Computed values

In2Te (No. 63), (100) biaxial strain, ε = +1% / DFT (r2SCAN) / lattice constant a 4.370 Å / lattice constant b 13.27 Å / lattice constant c 6.438 Å / density 6.354 g/cm³ / mean distance to the nearest neighbour 3.075 Å / shortest distance from Te to its first shell of neighbours 3.059 Å [measured: unstrained In2Te (phase not stated): density = 6.47 g/cm³]
yttrium orthoaluminate (YAlO3) (No. 155) / MS1 / theoretical band gap 4.79 eV
Ti2CuGe (No. 123), (001) biaxial strain, ε = -1% / DFT (r2SCAN) / density of states within about 0.2 eV of the Fermi level 0.914 states/eV per atom / mean Fermi velocity 2.805 10⁵ m/s / energy relative to the unstrained cell 1.019 meV/atom / mean in-plane stress, positive in tension -1.230 GPa
MgCd2HgTe4 (No. 111), under 3 GPa pressure / DFT (r2SCAN) (remark: without LO-TO splitting) / highest zone-center phonon 275 cm-1
CdSiN2 (R-3m) / DFT (PBEsol) / theoretical band gap 0.00 eV
CaRhCu4 (No. 216) / DFT (PBEsol) / volume 13.8 Å³/atom
V6Ge2P (No. 189) / DFT (PBEsol) / elastic constant C33 285.7 GPa / elastic constant C44 89.41 GPa / Poisson's ratio (Hill average) 0.307 / longitudinal speed of sound in a polycrystal 6.798 km/s / transverse speed of sound in a polycrystal 3.589 km/s / elastic Debye temperature 506.6 K
YOs2Al2B (No. 123) / PET-OMat-S (machine-learned potential) / volume 16.2 Å³/atom
BaSrSbCl (R3m) / PET-MAD-S 1.6 (machine-learned potential) / elastic constant C44 15.11 GPa / Poisson's ratio (Hill average) 0.265 / longitudinal speed of sound in a polycrystal 3.197 km/s / transverse speed of sound in a polycrystal 1.809 km/s / elastic Debye temperature 178.4 K
BaSrMg4Ag6 (No. 191), (10-10) biaxial strain, ε = +1.5% / DFT (PBEsol) / density of states within about 0.4 eV of the Fermi level 0.474 states/eV per atom / mean in-plane stress, positive in tension 1.455 GPa
InAl3N4 (No. 38), under uniaxial strain of -2.4% in the [100] direction / WC / theoretical band gap 1.99 eV
Nb2WMoC4 (No. 8) / DFT (PBEsol) / elastic Debye temperature 639.3 K
SrLiZn (No. 129) / MS1 (remark: doubtful: it includes the strain energy of another functional's geometry) / formation energy -0.10 eV/atom
Pb4Se2STe (Cmmm) / DFT (LDA) / volume 27.5 Å³/atom
SrPbAs (No. 63) / DFT (PBEsol) / theoretical band gap 0.00 eV
KBrCl2 (No. 166) / PBEsol0 / theoretical band gap 4.58 eV
Zr3Ir6FeCo2 (No. 12) / LDA+SOC (remark: not the ground state) / magnetic moment 0.16 μB/atom
RhPt5 (Cmmm), -1.5% biaxial strain in the (010) plane / DFT (r2SCAN) (remark: without LO-TO splitting) / highest zone-center phonon 207 cm-1
Ga3In2Bi5 (I-4m2) / DFT (r2SCAN) / lowest optical phonon at the zone centre (negative if imaginary) 26.10 cm⁻¹
La3YAl4S12 (No. 6) / DFT (PBEsol) / lowest optical phonon at the zone centre (negative if imaginary) 79.70 cm⁻¹ / mean electronic relative permittivity 8.080 / long-wavelength refractive index (mean over directions) 2.842
Sc5FeSe6 (No. 162) / DFT (r2SCAN) (remark: not the ground state) / formation energy -1.59 eV/atom
NaTl3Br4 (Cmmm) / AM05 / theoretical band gap 2.08 eV
Zr2PdZn3In2 (P-4m2) / DFT (r2SCAN) / density 8.283 g/cm³ / mean distance to the nearest neighbour 2.831 Å / lattice constant a 4.673 Å / lattice constant c 6.560 Å / mean distance from the Zn site to its 8 nearest neighbours 2.857 Å
zinc tantalate (ZnTa2O6) (No. 136), +3% uniaxial deformation along [001], cell otherwise fixed / DFT (PBEsol) / static dielectric constant 53.3 [measured: unstrained ZnTa2O6 (Pbcn): static permittivity = 37.6 (ceramic, microwave frequency)]
WMo3S8 (No. 187) / GFN1-xTB (tight binding) (remark: doubtful: it relaxed to a cell whose proportions differ from the given one's by over 8%) / elastic constant C13 12.23 GPa / elastic constant C33 82.44 GPa / elastic constant C44 7.84 GPa / Poisson's ratio (Hill average) 0.291
AgInSTe (No. 9) / BEEF-vdW / volume 30.6 Å³/atom
Nb4GePN2 (P-6m2) / PET-OMat-S (machine-learned potential) / lowest optical phonon at the zone centre (negative if imaginary) 94.35 cm⁻¹
cubic boron arsenide (No. 216), under 6 GPa pressure / DFT (r2SCAN) / volume 13.2 Å³/atom [measured: BAs (F-43m) at ambient pressure: volume = 13.63 Å³/atom (diffraction)]
Cs2K2CdP2 (No. 166) / DFT (PBEsol) / hole mass (harmonic mean over directions) 1.289 m_e / shear modulus (Hill average) 6.81 GPa / Young's modulus (Hill average) 17.88 GPa / elastic constant C11 25.88 GPa / elastic constant C12 9.29 GPa
NbTaSi2C4 (No. 156), under uniaxial strain of -2.4% in the [11-20] direction / PET-OMAD-S (machine-learned potential) (remark: without LO-TO splitting) / highest zone-center phonon 731 cm-1
Ru2CO (No. 141) / AM05+U / density of states within about 0.2 eV of the Fermi level 0.972 states/eV per atom
ScPb2NbO6 (No. 38) / DFT (LDA) / volume 13.2 Å³/atom